DFT results

When unstrained HfRh3 (Cu3Au type, Pm-3m) is measured, the band gap is 0 eV (a metal, no gap). At the DFT-r2SCAN level, Cu3Au-type HfRh3 (biaxially strained by -3.6% in the (001) plane) shows a computed band-gap energy of 0.00 eV.
Measurements on AlAs (zinc blende, F-43m) at ambient pressure find a highest zone-centre phonon of 363 cm⁻¹ (Raman). According to DFT-PBEsol, zinc-blende AlAs in F-43m (at 3 GPa) (remark: without LO-TO splitting) has a maximum zone-center phonon frequency (no LO-TO splitting) of 369 1/cm.
At the DFT-PBEsol level, half-Heusler NiSbSc (biaxially strained by +0.5% in the (111) plane) (remark: doubtful: the gap is so narrow that the bands may be inverted) shows a CBM effective mass of 0.80 m_0.
According to DFT-PBEsol, Cd2ZnSe3 in I-4m2 has a formation energy of -0.58 eV/atom.